{"formula": "Al₃InSb₂Bi₂", "sg": "Fmm2, orthorhombic", "xc": "r2SCAN", "density [g/cm³]": 5.537, "mean distance to the nearest neighbour [Å]": 2.720, "lattice constant a [Å]": 8.981, "lattice constant b [Å]": 9.001, "lattice constant c [Å]": 12.72, "mean distance from In to its 4 nearest neighbours [Å]": 2.862}
{"formula": "HfSiO₄", "sg": "I4₁/amd, tetragonal", "case": "-3% biaxial strain in the (001) plane", "xc": "PET-OMat-S+D3(BJ) (machine-learned potential)", "volume [Å³/atom]": 10.4, "experimental value": "unstrained HfSiO4 (I41/amd): volume = 10.73 Å³/atom (diffraction)"}
{"formula": "Ru₂B₃", "sg": "P6₃/mmc, hexagonal", "xc": "HSE06", "calculated band gap [eV]": 0.00}
{"formula": "ordered Ba₀.₂₅Ca₀.₇₅O", "sg": "Cmmm, orthorhombic", "xc": "SCAN+rVV10", "calculated band gap [eV]": 3.15}
{"formula": "PbGe₂Si₃N₈", "sg": "R3̄m, rhombohedral", "xc": "r2SCAN", "volume [Å³/atom]": 9.9}
{"formula": "Sr₄SnPbO₈", "sg": "C2/m, monoclinic", "case": "on the lattice of Sr4TiSnO8", "xc": "RS-DDH", "calculated smallest direct gap [eV]": 4.910}
{"formula": "RaCd₂Sb₂", "sg": "P3̄m1, trigonal", "case": "on the lattice of RaCd2As2", "xc": "HSE06", "calculated smallest direct gap [eV]": 1.068}
{"formula": "Hf₆AuSn", "sg": "Pm3̄, cubic", "xc": "LDA", "remark": "doubtful: it includes the strain energy of another functional's geometry", "energy of formation [eV/atom]": -0.31}
{"formula": "HgHf2Ti", "sg": "P4/mmm", "xc": "HSE06", "energy of formation [eV/atom]": -0.08}
{"formula": "Li2ThGeSe2S2", "sg": "P2/m", "xc": "r2SCAN", "hole mass (harmonic mean over directions) [m_e]": 0.351, "highest zone-centre vibration of the computed cell [cm⁻¹]": 303.3}
{"formula": "PtNiGeSi", "sg": "Pmn2₁, orthorhombic", "xc": "r2SCAN", "volume [Å³/atom]": 14.3}
{"formula": "YInGa₂N₄", "sg": "I4̄, tetragonal", "case": "-3.6% biaxial strain in the (001) plane", "xc": "DD-RSH-CAM", "calculated smallest direct gap [eV]": 3.043}